DFT results

Formula; Symmetry; System; Theory; Remark; Result; experiment
tetragonal tungsten(VI) oxide; P4/nmm, tetragonal; -; HSE06; -; theoretical band gap 1.7 eV; WO3 (phase not stated): band gap = 2.8 eV (indirect, approximate)
LaMnCo; Imma; -; PET-OMat-S (machine-learned potential); -; lowest optical phonon at the zone centre (negative if imaginary) 81.26 cm⁻¹; -
β-GaSe; P63/mmc; -; PBE+D3(BJ); -; "lattice constant a 3.777 Å; lattice constant c 15.96 Å; density 5.009 g/cm³; mean distance to the nearest neighbour 2.467 Å; shortest distance from Ga to its first shell of neighbours 2.451 Å; longest distance from Ga to its first shell of neighbours 2.482 Å"; a = 3.749, c = 15.907 Å, density = 5.03 g/cm³ (hexagonal)
InGaAlP3; P3m1, trigonal; under biaxial strain of +3% in the (0001) plane, other dimensions fixed; PET-OMat-S (machine-learned potential); -; "energy relative to the unstrained cell 20.46 meV/atom; mean in-plane stress, positive in tension 4.522 GPa"; -
Ti2S3Se; Cm, monoclinic; with the lattice vectors of Mo2S3Se; PBE+D3(BJ); -; theoretical band gap 0.0 eV; -
CoHfO3; R-3; -; PBE; without LO-TO splitting; top optical phonon 632 cm⁻¹; -
cubic boron nitride; -; -; LDA; -; volume 6 Å³ per atom; volume = 5.91 Å³/atom (diffraction)
Ca4PBiO; I4mm, tetragonal; (100) plane strained biaxially by -0.5%; PET-MAD-S 1.6 (machine-learned potential); -; volume 24 Å³ per atom; -
BaC2; P6/mmm; -; r2SCAN+D3(BJ); doubtful; density of states within about 0.2 eV of the Fermi level 0.279 states/eV per atom; -
InGaAlSb3; P3m1; -; PBEsol; -; bulk modulus 49 GPa; -
PbGeTi2O6; P4/mmm, tetragonal; under an applied pressure of 10 GPa; PBEsol; doubtful; mean electron mass 0.61 electron masses; -
HgPbO3; R32, rhombohedral; -; SevenNet-l3i5 (machine-learned potential); -; energy of formation -0.6 eV per atom; -
TaNbMo2Se8; -; 2D sheet, ΔL/L_0 = +1.5% along the in-plane direction orthogonal to a shortest lattice vector, other dimensions clamped; SevenNet-l3i5 (machine-learned potential); -; "energy relative to the unstrained cell 1.858 meV/atom; uniaxial stress, positive in tension 1.171 N/m"; -
Cd2SeTe; R3m, rhombohedral; -; Stillinger-Weber (force field); -; volume 31 Å³ per atom; -
LaZn2Pt3; Cmmm, orthorhombic; uniaxial strain ε = -0.8% along [010]; PET-OMat-S (machine-learned potential); -; "energy relative to the unstrained cell 0.366 meV/atom; uniaxial stress, positive in tension -0.773 GPa"; -
CdZn2O3; P63mc; +0.8% uniaxial strain along [0001]; HSE06@PBE; -; theoretical smallest direct gap 1.626 eV; -